DFT (r2SCAN) predicts that AgSbS in Pnma has a compression modulus of 47 GPa.
DFT (r2SCAN) predicts that GaHgSbSe in R3m (at the lattice parameters of HgGaSbTe) has a compression modulus of 30 GPa.
DFT (r2SCAN) gives TaW3Pt2 in Cmmm a compression modulus of 298 GPa.
PET-OMat-S (machine-learned potential) gives Ni2SSe in I-4m2 a compression modulus of 92 GPa.
EAM (force field) predicts that CuAg7 in C2/m has a compression modulus of 110 GPa.
DFT (PBEsol) predicts that neptunium monotelluride in Pm-3m has a compression modulus of 76 GPa. As measured, NpTe (Fm-3m) has a bulk modulus of 62 GPa.
r²SCAN+D3(BJ) predicts that MoTiS3Se in R3m has a compression modulus of 52 GPa.
PET-OMat-S (machine-learned potential) predicts that WZrCaO6 in P312 has a compression modulus of 97 GPa.
EAM (force field) predicts that Ni4Co3Fe in Immm has a compression modulus of 171 GPa.
DFT (r2SCAN) predicts that Mn5Pt4Au in P4/mmm (remark: not the ground state) has a compression modulus of 165 GPa.
PET-OMat-S (machine-learned potential) gives Pd5TiSi in P4/mmm a compression modulus of 171 GPa.
rev-vdW-DF2 gives Sn2TeSe6 in P-31m (at the lattice parameters of Sn2TeS6) a compression modulus of 57 GPa.
PET-OMat-S (machine-learned potential) gives AlCo2Zr in Fm-3m (at the lattice parameters of ZrCo2Ga) a compression modulus of 155 GPa.
rev-vdW-DF2 predicts that MgMnCl4 in P2/m has a compression modulus of 24 GPa.
SevenNet-0 (machine-learned potential) predicts that SnAl2BaO6 in P4/mmm has a compression modulus of 171 GPa.
DFT (PBEsol) predicts that SnTeSe in Pmn21 has a compression modulus of 33 GPa.
DFT (PBEsol) predicts that Mg3SeTe2 in I-4m2 has a compression modulus of 40 GPa.
PET-OMat-S (machine-learned potential) gives HfZnO3 in R-3 a compression modulus of 153 GPa.
GFN1-xTB (tight binding) gives SiGe in Pnnm a compression modulus of 76 GPa.
rVV10 predicts that oxygen in Cmcm (initial space group Cmcm) has a compression modulus of 17 GPa. When O2 (solid) is measured, the bulk modulus is 3.6 GPa (7 K).
DFT (PBEsol) gives In2Au3PdCa2 in P3m1 a compression modulus of 83 GPa.
HSE06+D3 predicts that carbonyl sulfide in R3m has a compression modulus of 5 GPa.
PET-MAD-S 1.6 (machine-learned potential) gives Lu6Se5 in C2/m a compression modulus of 79 GPa.
MACE-MPA-0 (machine-learned potential) predicts that trirutile zinc tantalate has a compression modulus of 182 GPa.
PET-OMat-S (machine-learned potential) gives Mn2Pd2Ni3 in C2/m a compression modulus of 144 GPa.
DFT (PBEsol) predicts that Sc3Ni2Al in P4/mmm has a compression modulus of 101 GPa.
DFT (PBEsol) gives AgCo6Ni in P4/mmm a compression modulus of 214 GPa.
EAM (force field) predicts that MoTa2W5 in Pm has a compression modulus of 270 GPa.
PET-MAD-S 1.6 (machine-learned potential) predicts that In2PAs in P-4m2 has a compression modulus of 60 GPa.
DFT (r2SCAN) gives ZnRhMg5 in P4/mmm a compression modulus of 56 GPa.
PET-OMat-S (machine-learned potential) gives ZnCuAgY3Al3 in P-6 a compression modulus of 76 GPa.
DFT (PBEsol) predicts that BaKSb in P-62m has a compression modulus of 24 GPa.